Calculations on hexagonal SrHOBr (P6₃mc) with SevenNet-0 (machine-learned potential) yield a Voigt–Reuss–Hill shear modulus of 13.54 GPa, a Hill Young's modulus EH of 35.54 GPa, a C11 of 59.74 GPa, a C12 of 24.47 GPa, a C13 of 17.73 GPa and a C33 of 48.37 GPa.
With PBE0@PBE, we obtain for tetragonal K₃SeO₄F (I4/mcm) (sheared by +0.75% between the [100] and [001] axes) a calculated energy band gap of 6.94 eV.
As measured, CaIn2S4 (Fd-3m) has an optical gap of 2.03 eV (powder, direct, hydrothermal microspheres, UV-Vis DRS Tauc plot). Calculations on tetragonal calcium indium sulfide (I422) with GW (G₀W₀@HSE06) yield a calculated energy band gap of 3.62 eV.
Calculations on tetragonal TiMnRh₂ (P4/mmm) with MS0 (remark: not the ground state) yield a calculated energy band gap of 0.00 eV.
Calculations on trigonal La₂Au₆Tl (P3̄m1) with PBEsol yield a mean density of states in a window of roughly ±0.2 eV centred on EF of 0.448 states/eV per atom, a Voigt–Reuss–Hill shear modulus of 18.58 GPa, a Hill Young's modulus EH of 52.41 GPa, a C11 of 112.5 GPa, a C12 of 79.88 GPa and a C13 of 92.29 GPa.
Calculations on tetragonal La₂Ni₄ZnGa₃ (P4̄m2) (+1.2% strain applied along the [110] axis) with r2SCAN yield a ⟨ε⊥⟩ of -0.604 %.
Calculations on PdCd (Pm-3m) (on the lattice of PdIn) with r2SCAN (remark: doubtful) yield an average Fermi velocity of 8.220 10⁵ m/s.
With r2SCAN, we obtain for cubic Rb₂AuNiF₆ (Fm3̄m) a volumetric mass density of 5.877 g cm⁻³, a mean nearest-neighbor separation of 2.200 Å and a cell length a of 8.485 Å.
Calculations on hexagonal Cu₂GaFeO₄ (P6̄m2) (sheared by +2.25% between the [11̄00] and [0001] axes) with PBEsol+DMFT yield a largest persistent d-electron local moment in the paramagnet of 4.732 μ_B and a largest instantaneous d-electron local moment of 4.757 μ_B.
Experimentally, CoNi (Fm-3m) at ambient pressure has an ordered moment of 1.8 μB (for Co, neutron diffraction). Calculations on orthorhombic CoNi (Pmma) (pressurized to 20 GPa) with PBEsol+SOC yield a mean density of states in a window of roughly ±0.2 eV centred on EF of 1.010 states/eV per atom, a maximum atom-resolved spin moment of 1.621 μ_B and a largest single-atom μ_orb (magnitude) of 0.064 μ_B.
Measurements on FeS (P-62c) find a volume of 15.10 Å³/atom (diffraction). With LDA, we obtain for hexagonal iron monosulfide (P6̄m2) (remark: not the ground state) an atomic volume of 12.1 Å3/atom.
Calculations on orthorhombic Ti₅Nb (Amm2) with PET-OMat-S (machine-learned potential) yield an atomic volume of 17.5 Å3/atom.
Calculations on cubic NbIr₂Al (Fm3̄m) with r2SCAN yield an atomic volume of 15.3 Å3/atom.
With HSE06, we obtain for rhombohedral La₂Ni₁₇ (R3̄m) (remark: doubtful: it includes the strain energy of another functional's geometry) a formation enthalpy of -0.16 eV per atom.
With TPSS, we obtain for rhombohedral NiB₂SiO₆ (R3̄) (remark: doubtful: it includes the strain energy of another functional's geometry) a formation enthalpy of -2.15 eV per atom.
Calculations on monoclinic C₅H₁₁NO₅ (Cc) with DD-r2SCANH yield a calculated energy band gap of 9.68 eV.